First-principles data

- Al4GeO8 (C2/m): MACE-MPA-0 (machine-learned potential) average volume per atom 10 Å³/atom
- ReO3-type ScF3: vdW-DF2 lowest zone-centre optic mode frequency (negative when imaginary) 143.3 cm-1
- rhombohedral CdCu3SnSiO8 (R3m), -3% biaxial strain in the (0001) plane, other dimensions held: DFT-PBEsol (remark: doubtful) strain energy per atom 21.93 meV atom⁻¹
- ThCr2Si2-type KNi2Se2, at 1.5 GPa: PET-MAD-S 1.6 (machine-learned potential) average volume per atom 19 Å³/atom [experiment: KNi2Se2 (I4/mmm) at ambient pressure: volume 20.49 Å³/atom (diffraction)]